Computed values

crystal  space group  case  method  remark  result  experiment
Si2CGe (100) surface  Pmn2_1  11.7 Å thin film  PBE  -  surface energy per unit area 0.4 J/m^2  -
δ′-niobium(III) nitride (10-10) surface  P6_3/mmc  7.8 Å thin film  PBE  -  ⟨dNN⟩ 2.156 Å; vertical distance between the film's topmost and bottommost nuclei 6.447 Å; minimum nearest-neighbour distance 2.127 Å  -
ordered SnS1.5Te0.5  P3m1  P_Te, 1 of 4 replaced  PBE+D3(BJ)  -  average DOS within approximately ±0.4 eV of the Fermi level 0.206 states/eV per atom  -
Nb2CSb MAX phase  P63/mmc  (11-20) surface, 6.6 Å film  PBEsol  -  surface energy per unit area 2.1 J/m^2  -
Ga3AsSb2 (100) surface  Imm2  6.3 Å thin film  PBEsol  -  workfunction 4.8 eV  -
corundum-type Ti2O3  R-3c  -  PBE  -  volume 11 Å3/atom  volume = 10.53 Å³/atom (diffraction)
indium monobismuthide (100) surface  P4/nmm  7.4 Å thin film  PBEsol  -  workfunction 4.1 eV  -
HfZrTiN3  Imm2  neutral V_Zr, pure-element reservoirs, 30-atom supercell  PBE  doubtful: it includes the strain energy of another functional's geometry  formation enthalpy 2.4 eV  -
trigonal tellurium (10-11) surface  P3_121  11.6 Å thin film  PBEsol  -  vertical distance between the film's topmost and bottommost nuclei 12.12 Å  -
Ti2TaAl5  P4/mmm  -  PBEsol  -  average DOS within approximately ±0.4 eV of the Fermi level 0.517 states/eV per atom  -
Mg4SiGe  R-3m  neutral Si vacancy, under +1.6% of biaxial strain in the (0001) plane ({111} on the underlying cubic axes), 24-atom cell, from the pure elements  PET-OMat-S (machine-learned potential)  -  formation enthalpy 1.8 eV  -
TaVNb4N6  P-62m  -  PBE  -  average DOS within approximately ±0.4 eV of the Fermi level 0.137 states/eV per atom  -